{"compound": "LaAuAl₆", "space_group": "P4/mmm", "method": "PBEsol", "atomic volume [Å3/atom]": 19.8}
{"compound": "NbMnFe", "space_group": "Imma", "method": "PBEsol", "remark": "without LO-TO splitting", "top zone-centre optical mode [cm⁻¹]": 305}
{"compound": "TiO₃", "space_group": "R3̄m", "method": "r2SCAN+SOC", "D(E) averaged from about 0.4 eV below to about 0.4 eV above EF [states/eV per atom]": 0.417, "maximum local spin moment [Bohr magnetons]": 0.660, "maximum absolute site-resolved orbital moment m_orb [Bohr magnetons]": 0.002}
{"compound": "TiRuO₃", "space_group": "R3̄", "method": "HSE06", "calculated min. direct gap [eV]": 1.913, "harmonic mean of the directional hole effective masses [m_e]": 2.135, "isotropic shear modulus μ (Hill approximation) [GPa]": 87.38, "Young's modulus E in the Hill approximation [GPa]": 233.4, "C11 [GPa]": 375.4, "C12 [GPa]": 203.6}
{"compound": "Pt₇Ni₂", "space_group": "P3̄1m", "system": "+2.4% (112̄0) biaxial strain", "method": "PBEsol+DMFT", "max. long-lived d moment (PM state) [Bohr magnetons]": 0.606, "largest unscreened (instantaneous) d-shell local moment [Bohr magnetons]": 1.067, "mass enhancement m*/m": 1.588}
{"compound": "MgHgZnS3", "space_group": "P3m1", "method": "r2SCAN", "enthalpy of formation [eV atom⁻¹]": -0.91}
{"compound": "HfSn₃O₈", "space_group": "P4̄m2", "method": "r2SCAN", "lowest ω_opt(Γ) (< 0 if imaginary) [cm⁻¹]": 46.33, "average electronic part of the relative permittivity": 3.788, "directionally averaged long-wavelength refractive index": 1.946, "extraordinary minus ordinary refractive index": 0.025}
{"compound": "ordered Ba₁.₅Sr₀.₅AuO₂Br", "space_group": "Cm", "method": "SevenNet-l3i5 (machine-learned potential)", "bulk modulus B [GPa]": 40}
{"compound": "NiCo₂Si₂", "space_group": "P3m1", "system": "using the NiCo₂Ge₂ cell parameters", "method": "LDA", "D(E) averaged from about 0.2 eV below to about 0.2 eV above EF [states/eV per atom]": 0.810}
{"compound": "Ni4N", "space_group": "Pm-3m", "system": "+1.2% biaxial strain in the (001) plane", "method": "WC", "atomic volume [Å3/atom]": 10.2}
{"compound": "alpha-quartz GeO₂", "method": "SCAN", "remark": "doubtful: it includes the strain energy of another functional's geometry", "enthalpy of formation [eV atom⁻¹]": -1.78, "experimental value": "formation enthalpy = -551 kJ/mol (hexagonal, 298 K)"}
{"compound": "HfPdCoSi₂", "space_group": "I4̄m2", "method": "PBEsol", "ρ0λ within the basal plane [10⁻¹⁶ Ω m²]": 20.17, "ρλ along the c-axis [10⁻¹⁶ Ω m²]": 7.274, "ν_VRH": 0.311, "polycrystalline longitudinal elastic wave velocity vl [km/s]": 5.673, "S-wave velocity of the polycrystalline material [km/s]": 2.971, "ΘD (elastic) [K]": 409.0}
{"compound": "Ti₃IrGa₅", "space_group": "P6̄2m", "system": "using the Zr₃IrGa₅ cell parameters", "method": "r2SCAN", "D(E) averaged from about 0.2 eV below to about 0.2 eV above EF [states/eV per atom]": 0.609}
{"compound": "TaRhCu₂", "space_group": "I4̄m2", "method": "PBEsol", "length of lattice vector a [Å]": 3.740, "c-axis length [Å]": 7.647, "theoretical density [g/cm3]": 12.76, "⟨dNN⟩ [Å]": 2.645}
{"compound": "TiCrRu₅Ir", "space_group": "Amm2", "method": "r2SCAN", "remark": "without LO-TO splitting", "top zone-centre optical mode [cm⁻¹]": 240}
{"compound": "pseudocubic Si₃P₄", "space_group": "P4̄3m", "method": "r2SCAN", "length of lattice vector a [Å]": 5.076, "theoretical density [g/cm3]": 2.643, "⟨dNN⟩ [Å]": 2.271, "experimental value": "Si3P4 (P-43m): a = 5.04 Å (nanostructure, powder X-ray diffraction)"}
{"compound": "ZrTiAg", "space_group": "I4mm", "method": "PBEsol", "C13 [GPa]": 107.2, "C33 [GPa]": 151.2, "C44 [GPa]": 72.59, "ν_VRH": 0.328, "polycrystalline longitudinal elastic wave velocity vl [km/s]": 4.930, "S-wave velocity of the polycrystalline material [km/s]": 2.495}
{"compound": "Hf₃S₂Se₂Te₂", "space_group": "C2/m", "method": "HSE06+D3(BJ)", "atomic volume [Å3/atom]": 24.9}
{"compound": "KRbCdSnCl₆", "space_group": "R3", "method": "PBEsol", "enthalpy of formation [eV atom⁻¹]": -1.48}
{"compound": "Zr2N2Te", "space_group": "P63/mmc", "method": "AM05", "calculated energy gap [eV]": 0.00}
{"compound": "CuNbO3", "space_group": "C2/m", "system": "+1% biaxial strain in the (001) plane", "method": "HSE06", "calculated energy gap [eV]": 2.32, "experimental value": "unstrained CuNbO3 (C2/m): band gap = 2.0 eV (approximate value)"}
{"compound": "In₄Al₂N₅As", "space_group": "P3m1", "method": "PET-MAD-S 1.6 (machine-learned potential)", "remark": "without LO-TO splitting", "top zone-centre optical mode [cm⁻¹]": 789}
{"compound": "MgNbI₄", "space_group": "R3̄m", "method": "rVV10", "remark": "without LO-TO splitting", "top zone-centre optical mode [cm⁻¹]": 291}
{"compound": "Ti₂VGe₂Si₄", "space_group": "C222", "method": "HSEsol", "calculated energy gap [eV]": 0.00}
{"compound": "PbGaAlS4", "space_group": "P4/nbm", "method": "B3LYP", "calculated min. direct gap [eV]": 3.279}
{"compound": "NiCuIn4", "space_group": "P4/mmm", "system": "at 6 GPa", "method": "PBEsol", "atomic volume [Å3/atom]": 18.5}
{"compound": "SnPtO₄", "space_group": "P2/m", "method": "r2SCAN", "calculated min. direct gap [eV]": 0.491}
{"compound": "Zn₂HfO₄", "space_group": "C2/m", "system": "-0.5% (010) biaxial strain", "method": "PBEsol", "remark": "without LO-TO splitting", "top zone-centre optical mode [cm⁻¹]": 730}
{"compound": "Ga₂AlP₂As", "space_group": "Imm2", "system": "+1% (010) biaxial strain", "method": "PET-OMAD-S (machine-learned potential)", "atomic volume [Å3/atom]": 21.3}
{"compound": "RbO₂Cl", "space_group": "Cmcm", "method": "HSE06", "calculated min. direct gap [eV]": 4.747}
{"compound": "V4CN3", "space_group": "Pmm2", "method": "r2SCAN", "enthalpy of formation [eV atom⁻¹]": -1.07}
{"compound": "BaAuSnGe₂", "space_group": "I4mm", "method": "WC", "D(E) averaged from about 0.4 eV below to about 0.4 eV above EF [states/eV per atom]": 0.303, "mixing energy relative to BaAuSn₃ and BaAuGe₃ in the I4mm structure [meV atom⁻¹]": 12.76}